In5GaAl2N6Sb2 (Pm) by PET-MAD-S 1.6 (machine-learned potential) (remark: without LO-TO splitting) → highest optical phonon frequency at Γ 728 cm-1
ZrGeSi2O8 (#10) by DFT (PBE) → conduction-band effective mass 0.68 m_0
Pt2PdSi (Pmc21) by DFT (PBE) (remark: doubtful: the cell's symmetry or starting geometry may have kept it from a lower structure) → density 14.27 g/cm3, average distance from each atom to its closest neighbor 2.385 Å, length of lattice vector a 2.835 Å, lattice constant b 8.392 Å, length of lattice vector c 5.133 Å, mean distance between the palladium site and the 8 closest atoms 2.729 Å
wurtzite cadmium telluride by rev-vdW-DF2 → calculated direct band gap 0.534 eV; vs expt.: CdTe (P63mc): band gap = 1.47 eV (film, UV-Vis absorption)
SnGe3Si2N8 (#6), (001)-plane biaxial strain: +2% by MACE-MPA-0 (machine-learned potential) → average volume per atom 12.9 A^3/atom
niobium phosphide (#225) by r²SCAN+rVV10 → density of states within about 0.2 eV of the Fermi energy 0.705 states/eV per atom, mean Fermi speed 7.193 10⁵ m/s
Hf2GeSiO8 (#35), strained +3.6% in shear between [001] and [100] by DFT (PBEsol) → conduction-band effective mass 0.59 m_0
GaAl4As5 (#160), (0001)-plane biaxial strain: +1.2% by PET-MAD-S 1.6 (machine-learned potential) → energy difference ΔE with respect to the unstrained lattice 3.210 meV atom⁻¹, mean in-plane stress σ_∥ (positive = tensile) 1.810 GPa
CdBe2Ge2 (P4/nmm) by PET-MAD-S 1.6 (machine-learned potential) → formation energy per atom 0.31 eV/atom
GeTiN2 (#166), 15 GPa by DFT (r2SCAN) → mean Fermi speed 3.181 10⁵ m/s
CdHgTe2 (#156), +2% equibiaxial strain in (0001), other strain components zero by Stillinger-Weber (force field) → lowest optical phonon frequency at Γ (imaginary shown as negative) 45.05 cm-1
CuPt-ordered InGaP2 (R3m), at 0.5 GPa by MACE-MPA-0 (machine-learned potential) (remark: without LO-TO splitting) → highest optical phonon frequency at Γ 344 cm-1; vs expt.: InGaP2 (alloy, F-43m) at ambient pressure: highest zone-centre phonon = 372 cm⁻¹ (infrared transmission)
In5ScN6 (#8) by PET-OMAD-S (machine-learned potential) → bulk modulus B 132 GPa
Ga4P2AsSb (#38) by DFT (PBE) → formation energy per atom -0.29 eV/atom
barium lutetium tantalate (#225) by DFT (PBEsol) → density 8.284 g/cm3, average distance from each atom to its closest neighbor 2.204 Å, length of lattice vector a 8.352 Å, mean distance between the lutetium site and the 6 closest atoms 2.184 Å; vs expt.: a = 8.376 Å (diffraction)
SbNbTe4 (#187), 2 GPa by DFT (r2SCAN) → density of states within about 0.2 eV of the Fermi energy 0.818 states/eV per atom
MnNiO2 (#156) by AM05 → net spin moment 1.49 μ_B/atom
Sn3Ge3N8 (#44) by MACE-MPA-0+D3(BJ) (machine-learned potential) → lowest optical phonon frequency at Γ (imaginary shown as negative) 108.1 cm-1
CoCu2In (#99) by DFT (PBEsol) → net spin moment 0.14 μ_B/atom
CrAu7 (#225) by DFT (r2SCAN) → net spin moment 0.56 μ_B/atom
BiInO2Te (#107) by r²SCAN+rVV10 → density of states within about 0.2 eV of the Fermi energy 0.185 states/eV per atom
MgCu2O4 (#160) by DFT (PBE) → density of states within about 0.4 eV of the Fermi energy 0.660 states/eV per atom, near-E_F spin polarization 10.57 %, maximum spin magnetic moment on a single atom 0.299 μB, ΔE relative to I41/a 62.47 meV atom⁻¹
Cd3SeTe2 (#119), (001)-plane biaxial strain: -0.8% by bond-order (force field) → average volume per atom 31.5 A^3/atom
rutile-type iridium oxide by DFT-LDA → bulk modulus B 331 GPa